Computed values

Crystal & Space group & System & experiment & Theory & Volume [Å³ per atom] \\
\hline
orthorhombic cobalt monoboride & Pnma, #62 & +0.8% equibiaxial strain in (001) & unstrained CoB (Pnma): volume = 7.86 Å³/atom (diffraction) & PBEsol & 7.6 \\
tetragonal YAgTe$_{2}$ (yttrium silver telluride) & P-42$_{1}$m, #113 & - & - & optB88-vdW & 30.1 \\